DFT results

| Compound | Symmetry | System | Theory | Result | experiment |
|---|---|---|---|---|---|
| L11 CuNi | - | - | r²SCAN | current spin polarization (I_maj − I_min)/(I_maj + I_min) 0.00 %; lowest plasma frequency ωp along any direction 5.25 eV; largest principal plasma frequency 5.92 eV; resistivity–mean free path product 7.8 10⁻¹⁶ Ω m²; ρλ along the best axis 7.1 10⁻¹⁶ Ω m²; ρλ along the worst axis 9.9 10⁻¹⁶ Ω m² | - |
| Co3Nb2V | P63/mmc | - | r²SCAN | maximum on-site magnetic moment 1.10 Bohr magnetons; saturation magnetization 0.18 T; magnitude of the spin polarization at the Fermi level 19 %; ferromagnetic stabilization energy relative to the lowest competing magnetic order -8 meV per magnetic atom | - |
| rhombohedral C60 polymer (C) | R-3m | - | HSE | computed bandgap energy 1.32 eV | C (diamond, Fd-3m): band gap 5.47 eV |
| BeTe2Zn | P-4m2 | temperature: 900, carriers: electrons, doping: 19 | AMSET, without screening, in r²SCAN with spin-orbit coupling | S (AMSET, ne = 10¹⁹ cm⁻³, T = 900 K) -350 uV/K | - |
| L12 yttrium trialuminide | - | - | r²SCAN | volume 19.1 Å³/atom | - |
| In2KSb2 | P63/mmc | - | r²SCAN+rVV10 | mass per unit volume 4.82 g/cc; formation energy ΔEcp relative to the most competing phases 64 meV atom⁻¹; E_coh per atom 2.68 eV atom⁻¹; density of states at the Fermi energy 0.28 per eV per atom | - |
| CuGa5Te8 | P-42m | - | r²SCAN | elastic shear modulus 22 GPa; Young's modulus 54 GPa | - |
| NiO6TeTi | P42nm | - | r²SCAN+U | volume 10.8 Å³/atom | - |
| N3RhSr3 | P63/m | - | r²SCAN | mass per unit volume 5.01 g/cc; formation energy ΔEcp relative to the most competing phases 59 meV atom⁻¹; E_coh per atom 4.21 eV atom⁻¹; density of states at the Fermi energy 0.45 per eV per atom | - |
| Cu2S4TaTl | Ama2 | - | r²SCAN+rVV10 | magnetic moment per atom 0.00 Bohr magnetons per atom | - |
| As2Bi4Se3 | P-3m1 | - | r²SCAN | mass per unit volume 7.60 g/cc; formation energy ΔEcp relative to the most competing phases 24 meV atom⁻¹; E_coh per atom 2.72 eV atom⁻¹; density of states at the Fermi energy 0.09 per eV per atom | - |
| Ta6Ni7 | R-3m | - | r²SCAN+rVV10 | maximum on-site magnetic moment 0.50 Bohr magnetons; saturation magnetization 0.00 T; magnitude of the spin polarization at the Fermi level 0.00 %; ferromagnetic stabilization energy relative to the lowest competing magnetic order -4 meV per magnetic atom | - |